Calculated properties

[DFT (r2SCAN)] BaTiO3 in P21/c: atomic volume = 13.0 Å^3/atom; vs expt.: BaTiO3 (R3m): volume = 12.84 Å³/atom (diffraction)
[DFT-PBE] Cs2PdAs2 in Cmcm: atomic volume = 34.0 Å^3/atom
[r2SCAN+U] orthorhombic perovskite CaCrO3: atomic volume = 10.5 Å^3/atom
[DFT (r2SCAN)] Mg3BN3 in P-6m2: atomic volume = 12.4 Å^3/atom; vs expt.: Mg3BN3 (P63/mmc): volume = 12.46 Å³/atom (diffraction)
[r2SCAN+U+rVV10] LiMoO2 in Fd-3m: atomic volume = 10.1 Å^3/atom
[r2SCAN+U] BaCo2O4 in P21: atomic volume = 15.8 Å^3/atom
[hybrid DFT (HSE06)] MgS2O7 in P1: atomic volume = 13.4 Å^3/atom
[r2SCAN+rVV10] BeCN2 in Pc: atomic volume = 8.8 Å^3/atom
[DFT (r2SCAN)] Na2MnSnP in P4/nmm: atomic volume = 22.1 Å^3/atom
[DFT (r2SCAN)] Zr7Cu2Te2 in Imm2: atomic volume = 21.6 Å^3/atom
[DFT (r2SCAN)] Li6Ca3Mg2O8 in R-3m: atomic volume = 10.1 Å^3/atom
[DFT (r2SCAN)] Ca2H(BH4)3 in P1: atomic volume = 10.8 Å^3/atom